With PBE, we obtain for ordered Sn0.1Si0.4Ge0.5 [I-4m2, no. 119] (-1% uniaxial strain parallel to [001]) a volume per atom of 23.4 A^3/atom.
With LDA, we obtain for Bi7As3 [Cm, no. 8] (ε_biax = -2% in the (010) plane) a volume per atom of 29.1 A^3/atom.
Calculations on ordered TlSe0.125S0.5Te0.375 [Cmm2, no. 35] with PBEsol yield a volume per atom of 28.1 A^3/atom.
Calculations on CaB6 [Pm-3m, no. 221] with PBEsol yield a volume per atom of 10.1 A^3/atom. As measured, it has a volume of 10.17 Å³/atom (diffraction).
Calculations on rutile-type SiO2 (-3% uniaxial strain parallel to [100]) with BKS (force field) yield a volume per atom of 7.5 A^3/atom. Experiment gives unstrained SiO2 (P42/mnm) a volume of 7.75 Å³/atom (diffraction).
Calculations on TiGeO4 [Cmmm, no. 65] with PBEsol yield a volume per atom of 9.9 A^3/atom.
Calculations on ordered AlP0.5As0.5 [R3m, no. 160] (ε_biax = -3% in the (0001) plane) with GFN1-xTB (tight binding) yield a volume per atom of 20.6 A^3/atom.
Calculations on TiSiO4 [F-43m, no. 216] (starting from the I-4 structure) with PBEsol yield a volume per atom of 20.6 A^3/atom.
Calculations on Fe3Co3Pd2Ni4 [Cm] (+3.6% uniaxial strain along [100]) with PBEsol yield a volume per atom of 11.6 A^3/atom.
With r²SCAN, we obtain for PdPb2 [I4/mcm, no. 140] a volume per atom of 23.7 A^3/atom. As measured, it has a volume of 22.95 Å³/atom (diffraction).
With LDA, we obtain for LiSbS2 [C2/c] (remark: doubtful) a volume per atom of 19.2 A^3/atom.
Calculations on LiCl [P63mc] with revPBE yield a volume per atom of 22.3 A^3/atom. Measurements on LiCl (Fm-3m) find a volume of 17.00 Å³/atom (diffraction).
With PBEsol, we obtain for Sc2AlN3 [C2/c, no. 15] (ε_biax = +1.5% in the (100) plane) a volume per atom of 10.5 A^3/atom.
Calculations on cubic HfO2 with CHGNet 0.3.0 (machine-learned potential) yield a volume per atom of 10.9 A^3/atom. Measurements on it find a volume of 11.15 Å³/atom (diffraction).
With bond-order (force field), we obtain for zinc-blende CdTe [F-43m] (+0.5% uniaxial strain along [111]) a volume per atom of 34.2 A^3/atom. Experiment gives unstrained CdTe (F-43m) a volume of 34.01 Å³/atom (diffraction).
Calculations on WCrSi4 [Cmmm, no. 65] (ε_biax = -1.6% in the (001) plane) with LDA yield a volume per atom of 12.1 A^3/atom.
Calculations on Fe2Co3Pt3 [P-4m2, no. 115] (ε_biax = +1.6% in the (001) plane) with CHGNet 0.3.0 (machine-learned potential) yield a volume per atom of 13.1 A^3/atom.
With MACE-MPA-0 (machine-learned potential), we obtain for ordered Sn0.25Si0.75O2 [P3m1, no. 156] a volume per atom of 19.8 A^3/atom.
Calculations on Pb2TiNbO6 [P4/mmm, no. 123] with WC yield a volume per atom of 12.7 A^3/atom.
Calculations on Mg2Ge2N3Cl3 [R3, no. 146] (ε_biax = +1.2% in the (10-10) plane) with SevenNet-0 (machine-learned potential) yield a volume per atom of 15.8 A^3/atom.
Calculations on zinc-blende GeC [F-43m] with r2SCAN+SOC yield a volume per atom of 11.9 A^3/atom.
Calculations on HfPtS2Se2 [Pm, no. 6] (-3% uniaxial strain parallel to [010]) with r2SCAN+rVV10 yield a volume per atom of 21.7 A^3/atom.
With vdW-DF-C09, we obtain for Sn4CdS5 [I-4m2] (remark: doubtful: it relaxed to a cell whose proportions differ from the given one's by over 8%) a volume per atom of 29.1 A^3/atom.
With PET-MAD-S 1.6 (machine-learned potential), we obtain for AuCu3InBi [P-6m2, no. 187] a volume per atom of 18.1 A^3/atom.
With PBE, we obtain for YbScSi2 [Amm2, no. 38] (ε_biax = +0.75% in the (100) plane) a volume per atom of 20.7 A^3/atom.
With PBE, we obtain for ordered LiAgSnSb1.5As0.5 [Fmm2, no. 42] a volume per atom of 27.2 A^3/atom.
Calculations on SbAuS3 [R3c, no. 161] (pressurized to 0.5 GPa) with MACE-MPA-0 (machine-learned potential) yield a volume per atom of 23.4 A^3/atom.
Calculations on Li2Cu2NCl [Immm] (+1% biaxial strain in the (010) plane) with PBEsol yield a volume per atom of 16.1 A^3/atom.
Calculations on ScZnInO4 [R3m, no. 160] with PBEsol+U yield a volume per atom of 12.4 A^3/atom.
Calculations on CaHfPd4P4 [C2/m, no. 12] (+2% uniaxial strain parallel to [010]) with MACE-MPA-0 (machine-learned potential) yield a volume per atom of 16.4 A^3/atom.
Calculations on GeSe [Ibam] with vdW-DF-cx yield a volume per atom of 24.4 A^3/atom. As measured, GeSe (Pnma) has a volume of 22.91 Å³/atom (diffraction).
With MACE-MPA-0 (machine-learned potential), we obtain for Ta2RuN3 [P-62m, no. 189] a volume per atom of 11.1 A^3/atom.